Computed values

formula; symmetry; case; measured; functional; remark; result
Cu7InO4; C2/m, #12; neutral Cu interstitial, 24-atom cell; -; r2SCAN meta-GGA; -; computed occupied-unoccupied gap 0.000 eV
WTaHf2C3; R3m, #160; Nb atom occupying a Ta lattice site, 1 in 4; -; GGA-PBE; -; "unit-cell parameter a 3.186 Å; cell length c 30.80 Å; average distance from the dopant site to its 6 nearest neighbors 2.249 Å; ΔV_atom/V_atom 0.065 %"
δ-titanium mononitride(001); -; 10.6 Å film; -; RPBE; -; D(E) averaged from about 0.2 eV below to about 0.2 eV above E_F 0.427 states/eV per atom
SnGeO4; -; (001) film, about 8 Å thick ({101} on the underlying tetragonal axes); -; GGA-PBE; -; computed band gap 1.0 eV
Tl3NSeS2; Cm, #8; -; -; GGA-PBE; -; cell volume per atom 27 Å³ per atom
Al4N3P; P3m1; S substituting for P, 1 in 4; -; GGA-PBEsol; -; energy of substitution -0.7 eV
α-tungsten; -; -; volume = 15.85 Å³/atom (298 K, diffraction); r2SCAN meta-GGA; -; cell volume per atom 16 Å³ per atom
AlInCu(110); Fmmm, #69; 8.8 Å film; -; GGA-PBEsol; -; surface energy 1.0 J m-2
WNbSe2Te2; P-6m2, #187; -; -; r2SCAN+rVV10; doubtful; D(E) averaged from about 0.4 eV below to about 0.4 eV above E_F 0.473 states/eV per atom
zirconium titanate (ZrTiO4); I41/a, #88; (001)-oriented surface, 5.2 Å film; -; DFT-LDA; -; ionisation energy 7.5 eV
GaBP2; R3m, #160; neutral Ga-on-P antisite (next to 3 B and 1 Ga), under +1.6% of biaxial strain in the (0001) plane ({111} on the underlying cubic axes), 28-atom cell; -; DFT-LDA; doubtful; "net magnetic moment of the simulation cell (spin only) 0.263 μB; largest single-site spin moment (m_max) 0.032 μB"
graphite (C); P63/mmc; neutral C vacancy (site 2 of 2), 36-atom cell; -; SCC-DFTB+LJ (tight binding); doubtful: the moment doesn't fit the electron count, so bands are partly filled on this k-mesh; computed occupied-unoccupied gap 0.000 eV
CuTi(11-20); P-6m2, #187; 8.1 Å film; -; GGA-PBEsol; doubtful: it includes the strain energy of another functional's geometry; surface energy 1.7 J m-2
NiPtTi2Si2; P21/m, #11; -; -; GGA-PBEsol; -; separation of the closest pair of atoms 2.275 Å
Sc2ZnGeO6; R3; -; -; GGA-PBE; -; "unit-cell parameter a 5.245 Å; cell length c 14.55 Å"
sodium bismuth fluoride (NaBiF4); R-3m, #166; -; -; PBEsol+D3(BJ); -; computed band gap 4.3 eV